We ran r2SCAN on tetragonal hafnium dihydride and found that its bulk resistivity at room temperature is 13.1 μΩ-cm. We ran r2SCAN on MoTaW2 [P4/mmm] and found that its bulk resistivity at room temperature is 4.1 μΩ-cm. When TiZr₂N₃ [P3̄m1] is calculated with r2SCAN, the bulk resistivity at room temperature is 21.6 μΩ-cm. We ran PBEsol on delta-Al3Ni2 [P-3m1] and found that its bulk resistivity at room temperature is 5.2 μΩ-cm. When ZrAg [P4/nmm] (on the lattice of TiAg) is calculated with PBEsol, the bulk resistivity at room temperature is 13.9 μΩ-cm. We ran PBEsol on TaRhAl₂ [P4/mmm] and found that its bulk resistivity at room temperature is 17.8 μΩ-cm. We ran PBEsol on AlB2-type TaB2 [P6/mmm] (-3.6% uniaxial strain along [11-20]) and found that its bulk resistivity at room temperature is 9.6 μΩ-cm. Experimentally, unstrained TaB2 (P6/mmm) has a resistivity of 14 μΩ cm (295 K, handbook value). We ran PBEsol on famatinite (Cu₃SbS₄) (+0.75% shear strain between [110] and [001]) (remark: doubtful) and found that its bulk resistivity at room temperature is 77.9 μΩ-cm. When beta-brass (CuZn) (at 8 GPa) is calculated with PBEsol, the bulk resistivity at room temperature is 3.5 μΩ-cm. In experiments on CuZn (Pm-3m) at ambient pressure, the resistivity is 5 μΩ cm. We ran r2SCAN on hexagonal nickel selenide [P6₃/mmc] and found that its bulk resistivity at room temperature is 31.6 μΩ-cm. When B2 TiRu (+2% biaxial strain in the (110) plane) is calculated with PBEsol, the bulk resistivity at room temperature is 5.7 μΩ-cm. We ran r2SCAN on hcp cadmium [P6₃/mmc] (+1.6% uniaxial strain along [0001], other dimensions held) and found that its bulk resistivity at room temperature is 18.6 μΩ-cm. Experimentally, unstrained Cd (P63/mmc) has a resistivity of 6.8 μΩ cm (polycrystal, 273 K, handbook value). We ran PBEsol on ZrWC₂ [P6̄m2] and found that its bulk resistivity at room temperature is 23.4 μΩ-cm. When Sc₂In [P6₃/mmc] is calculated with PBEsol, the bulk resistivity at room temperature is 65.8 μΩ-cm. When hcp Mg [P63/mmc] is calculated with r2SCAN, the bulk resistivity at room temperature is 4.1 μΩ-cm. Measurements on it find a resistivity of 4.4 μΩ cm (hcp). We ran PBEsol on HfMoN₂ [P6̄m2] (remark: doubtful) and found that its bulk resistivity at room temperature is 134.3 μΩ-cm.